First-principles data

| Formula | Symmetry | Case | Functional | Remark | Result | measured |
|---|---|---|---|---|---|---|
| Na2TlPSe4 | I-42m | pressure: 4 GPa | AK13 | - | calculated lowest direct band-gap energy E_dir 2.687 eV | - |
| Mg2CdO3 | P-3m1 | - | HSE | - | calculated lowest direct band-gap energy E_dir 3.775 eV | - |
| Ba2InO3F | P4/nmm | (001) in-plane biaxial strain of -1% | evGW@r²SCAN | - | calculated lowest direct band-gap energy E_dir 5.220 eV | - |
| AlB2N3 | P3m1 | at 1.5 GPa | r²SCAN | - | calculated lowest direct band-gap energy E_dir 4.879 eV | - |
| Sr2ThLi2S5 | C2/m | - | HISS+SOC | - | calculated lowest direct band-gap energy E_dir 3.089 eV; harmonic average of the effective mass of holes over crystal directions 0.647 m_e | - |
| Ga3AlSb4 | Cm | - | SCAN | doubtful: the gap is so narrow that the bands may be crossed or inverted | calculated lowest direct band-gap energy E_dir 0.390 eV | - |
| Al3NPAs | P3m1 | - | r²SCAN0 | - | calculated lowest direct band-gap energy E_dir 1.158 eV | - |
| FrNa2I2Br | Cm | - | r²SCAN0 | - | calculated lowest direct band-gap energy E_dir 5.111 eV | - |
| MgHg3S4 | P-4m2 | - | PBE0 | - | calculated lowest direct band-gap energy E_dir 1.829 eV | - |
| SrSnS2 | R-3m | - | GW (G₀W₀@PBE) | - | calculated lowest direct band-gap energy E_dir 1.980 eV | - |
| Cu2ZnSnS4 (copper zinc tin sulfide) | I-4 | under uniaxial strain of +3% in the [001] direction, other dimensions fixed | GW (G₀W₀@r²SCAN) | - | calculated lowest direct band-gap energy E_dir 0.767 eV | - |
| IBr3 | P-1 | at 1 GPa | HSE06+D3 | - | calculated lowest direct band-gap energy E_dir 2.079 eV | - |
| CdAl2Te4 | P-42m | - | evGW0@PBEsol | - | calculated lowest direct band-gap energy E_dir 2.433 eV | - |
| alpha-copper gallium oxide | - | pressure: 7.5 GPa | PBEsol+D3 | - | calculated lowest direct band-gap energy E_dir 1.834 eV | CuGaO2 (Pna21) at ambient pressure: band gap = 1.47 eV (powder, diffuse reflectance absorption edge) |
| NaIn3P2Te2 | P-4m2 | - | LDA | - | calculated lowest direct band-gap energy E_dir 0.426 eV | - |
| ZnSiPSb | Cc | (001) in-plane biaxial strain of +1.5% | LDA | - | calculated lowest direct band-gap energy E_dir 0.672 eV | - |